Computed values

Compound	Space group	System	Method	Result	measured
NiPO4	C2/c	-	r²SCAN+rVV10	maximum on-site magnetic moment 0.97 Bohr magnetons; net magnetization 0.20 T; unsigned degree of spin polarisation at EF 28 %	-
CeMg5As4	No. 12	-	DFT-PBE	maximum on-site magnetic moment 1.10 Bohr magnetons; net magnetization 0.07 T; unsigned degree of spin polarisation at EF 68 %; energy gain of the FM state over the most stable alternative spin configuration 1 meV per magnetic atom	-
LiBr	R-3m	-	r²SCAN+D4	ΔHf -1.70 eV per atom	LiBr (cubic, Fm-3m): formation enthalpy -350 kJ/mol
ordered W0.5Mo0.5Ni2Ir	No. 123	-	DFT (r2SCAN)	atomic volume 12.7 Å³/atom	-
4H-SrMnO3	No. 194	-	hybrid DFT (HSE06)	calculated minimum direct band gap 3.60 eV; calculated density 5.47 g cm⁻³	SrMnO3 (4H hexagonal perovskite, P63/mmc): band gap 2.5 eV (film, UV-Vis transmission)
YCuAl2	No. 63	-	DFT (r2SCAN)	calculated density 4.74 g cm⁻³; cohesive energy Ec 4.29 eV per atom; DOS(EF) 0.34 per eV per atom	-
KAu3Sn2	No. 63	-	DFT (r2SCAN)	atomic volume 28.5 Å³/atom	-
Li3Ca4Zn5	No. 6	-	DFT (r2SCAN)	calculated density 3.13 g cm⁻³; cohesive energy Ec 1.89 eV per atom; DOS(EF) 0.541 per eV per atom	-
Rb8Gd2O7	No. 14	-	DFT (r2SCAN)	calculated density 4.30 g cm⁻³; E_compound − E_competing phases 3 meV/atom; cohesive energy Ec 3.90 eV per atom	-
Sc3BN	No. 63	-	DFT (r2SCAN)	net spin moment 0.07 Bohr magnetons per atom	-
LiAuS	No. 70	-	r²SCAN+rVV10	calculated density 7.01 g cm⁻³; E_compound − E_competing phases -3 meV/atom; cohesive energy Ec 3.63 eV per atom	-
NaScF4	No. 88	-	DFT (r2SCAN)	atomic volume 11.8 Å³/atom	NaScF4 (P31): volume 12.50 Å³/atom (293 K, diffraction)
CdFeF4	No. 140	start: HSE06	spin-polarised G0W0@HSE06 (with PBE+U's spin-orbit coupling added)	G0W0(HSE06) quasiparticle gap including SOC 4.24 eV; CBM spin splitting (G0W0+SOC, HSE06 starting point) 0.00 eV; offset of the lowest unoccupied d level above the conduction band edge from HSE06-based G₀W₀ including spin-orbit coupling 1.87 eV	-
MnRh2H	Pnma	-	DFT (r2SCAN)	net spin moment 0.00 Bohr magnetons per atom	-
Mn2SnF12	No. 148	-	r²SCAN+U	ΔHf -2.48 eV per atom	-
Tl2CuCoCl6	No. 36	-	r²SCAN+U	maximum on-site magnetic moment 2.61 Bohr magnetons; net magnetization 0.00 T; energy gain of the FM state over the most stable alternative spin configuration -86 meV per magnetic atom	-
orthorhombic perovskite ScAlO3	-	-	hybrid DFT (HSE06)	calculated band gap Eg 6.60 eV	-
K2AgRhCl6	No. 14	-	HSEsol	ΔHf -1.34 eV per atom	-
NbVGeC	No. 164	-	DFT (r2SCAN)	calculated band gap Eg 0.00 eV	-
SnAsTe3	No. 160	-	r²SCAN+rVV10	ΔHf -0.10 eV per atom	-
K6Si2O7	No. 148	-	a search for other structures (PBEsol, from learned potentials' guesses)	ΔE from this crystal to the lowest-energy alternative found by structure search 9 meV/atom	-
AlNbO4	No. 181	-	DFT-PBE	net spin moment 0.00 Bohr magnetons per atom	-
Li5Tc3O13	No. 4	-	DFT (r2SCAN)	calculated density 2.95 g cm⁻³; E_compound − E_competing phases 70 meV/atom; cohesive energy Ec 4.81 eV per atom	-
Rb2LiLuF6	Fm-3m	-	DFT (r2SCAN)	calculated density 5.11 g cm⁻³; cohesive energy Ec 4.86 eV per atom	-